Computed values

According to r2SCAN, Al2AsSb [P-4m2] (at 4 GPa) has an electron effective mass of 0.22 m_e.

According to PBEsol, ceria (CeO2) [Fm-3m] (remark: doubtful) has an electron effective mass of 3.15 m_e.

According to GLLB-SC, ScAlN2 [R-3m] (+1.6% biaxial strain in the (0001) plane, other dimensions held) has an electron effective mass of 0.43 m_e.

At the LDA level, YTlTe2 [R-3m, rhombohedral] (same cell size and shape as KYTe2) (remark: doubtful: the gap is so narrow that the bands may be inverted) shows an electron effective mass of 0.56 m_e.

At the PBE level, B4P3N [P-43m] shows an electron effective mass of 0.47 m_e.

According to PBE, AlBNP [P3m1, trigonal] (+0.5% [11-20] uniaxial strain) has an electron effective mass of 0.27 m_e.

According to PBEsol, Ruddlesden-Popper distrontium titanate [I4/mmm, tetragonal] (-1% biaxial strain parallel to (001)) (remark: doubtful) has an electron effective mass of 0.57 m_e.

At the rSCAN level, K4H3Br [Pm-3m, cubic] shows an electron effective mass of 0.55 m_e.

At the LDA level, GaBP2 [P3m1, trigonal] (+2.4% biaxial strain parallel to (0001)) (remark: doubtful) shows an electron effective mass of 0.34 m_e.

When unstrained ZnTe (cubic, F-43m) is measured, the electron mass is 0.122 m_e. According to PBEsol, zinc telluride [F-43m, cubic] (-1% biaxial strain parallel to (001)) has an electron effective mass of 0.09 m_e.

When unstrained ZnO (hexagonal (C6v), P63mc) is measured, the electron mass is 0.28 m_e (single crystal). According to PBE, ZnO [F-43m] (+2% biaxial strain in the (001) plane) has an electron effective mass of 0.13 m_e.

Experimentally, unstrained ZnS (F-43m) has an electron mass of 0.2 m_e (infrared cyclotron resonance in pulsed fields). According to PBEsol, zinc-blende ZnS [F-43m] (+0.8% biaxial strain in the (001) plane) has an electron effective mass of 0.17 m_e.

According to PBEsol, Zn2STe [P-4m2, tetragonal] has an electron effective mass of 0.12 m_e.

In experiments on BP (F-43m), the electron mass is 0.67 m_e (zincblende, 300 K). At the r2SCAN+D4 level, zinc-blende boron monophosphide shows an electron effective mass of 0.30 m_e.

At the r2SCAN level, cristobalite-type boron orthophosphate [I-4, tetragonal] shows an electron effective mass of 0.55 m_e.

According to PBEsol, CsZnPS4 [I-4] has an electron effective mass of 1.38 m_e.

At the PBE level, w-BN [P63mc] (+1.6% biaxial strain in the (11-20) plane) shows an electron effective mass of 0.41 m_e.

According to LDA (VWN), rock-salt SrTe [Fm-3m] (+1.6% biaxial strain in the (001) plane, other dimensions held) (remark: doubtful) has an electron effective mass of 0.35 m_e.

At the rev-vdW-DF2 level, Ge2STe [R3m, rhombohedral] shows an electron effective mass of 0.34 m_e.

According to PW91, NaNCO [R3m, rhombohedral] (at 2.5 GPa) has an electron effective mass of 0.64 m_e.

According to PBE+D3, Al3P2Sb [I-4m2, tetragonal] (+0.8% biaxial strain parallel to (001)) has an electron effective mass of 0.35 m_e.

At the MS2 level, B2SbP [P-4m2, tetragonal] shows an electron effective mass of 0.34 m_e.

According to r2SCAN, rock-salt CsF [Fm-3m] (-1% biaxial strain in the (001) plane) has an electron effective mass of 0.59 m_e.

According to PBE, AlGaN2 [R-3m, rhombohedral] (same cell size and shape as InAlN2) has an electron effective mass of 0.26 m_e.